DFT results

monoclinic cesium chromium tin chloride (Cs2CrSnCl6) (C2/c, No. 15) was studied in r2SCAN+U+rVV10, where its ΔHf equals -1.70 eV per atom.
orthorhombic NaVSi2O6 (Pbcn, No. 60) was studied in r2SCAN+U, where its calculated smallest valence-to-conduction band separation at the same k-point equals 1.79 eV.
monoclinic cobalt manganese fluoride (CoMn2F6) (P2/m, No. 10) was studied in r2SCAN+U, where its maximum local magnetic moment equals 4.29 μ_B, its μ_0M_s equals 0.72 T and its energy gain of the FM state over the most stable alternative spin configuration equals -14 meV per magnetic atom.
orthorhombic NaFe2OF5 (Imm2, No. 44) was studied in PBE+U, where its maximum local magnetic moment equals 3.71 μ_B, its μ_0M_s equals 0.00 T and its energy gain of the FM state over the most stable alternative spin configuration equals -273 meV per magnetic atom.
NaNO2 (C2/c) was studied in r2SCAN meta-GGA, where its magnetic moment equals 0.00 μB/atom.
Rh3Te (P63/mmc) was studied in DFT (PBE), where its shear elastic modulus equals 27 GPa and its tensile modulus equals 77 GPa.
cubic cesium barium strontium fluoride (Cs2BaSrF6) (Fm-3m, No. 225) was studied in DFT (PBE), where its magnetic moment equals 0.00 μB/atom.
Within r2SCAN+U, NiMn2Cl6 (Pnnm) is found to have a maximum local magnetic moment of 4.49 μ_B.
triclinic yttrium chromium vanadium oxide (YCrVO7) (P1, No. 1) was studied in r2SCAN+U, where its magnetic moment equals 0.00 μB/atom.
When GeO2 (phase not stated) is measured, the density is 4.228 g/cm³ (given as specific gravity). When GeO2 (rutile, P42/mnm) is measured, the band gap is 4.68 eV (10 K, optical absorption). Within HSE06 hybrid DFT, tetragonal GeO2 (germanium(IV) oxide) (I4/m, No. 87) is found to have a calculated smallest valence-to-conduction band separation at the same k-point of 5.05 eV, a density ρ of 5.12 g/cm3 and an energy above the convex hull of competing phases of 50 meV/atom.
CsBF4 (P63mc) was studied in HSE06 hybrid DFT, where its calculated VBM–CBM gap equals 9.15 eV.
orthorhombic Ba2Mn2AsP3 (Imm2, No. 44) was studied in r2SCAN meta-GGA, where its average volume per atom equals 23.9 A^3/atom.
Experimentally, NaBiS2 (alloy, Fm-3m) has a band gap of 1.4 eV (nanostructure, optical absorption). tetragonal NaBiS2 (sodium bismuth disulfide) (I41/amd, No. 141) was studied in HSE06 with spin-orbit coupling, where its calculated VBM–CBM gap equals 0.25 eV.
orthorhombic barium iron oxide (BaFeO3) (Pnnm, No. 58) was studied in r2SCAN+U, where its ΔHf equals -2.13 eV per atom.
Within HSEsol, monoclinic AgSn2SbSe4 (C2/m, No. 12) is found to have a calculated VBM–CBM gap of 0.00 eV.
hexagonal Li3Yb3Sb2As (P-62m, No. 189) was studied in r2SCAN meta-GGA, where its shear elastic modulus equals 34.8 GPa and its tensile modulus equals 83 GPa.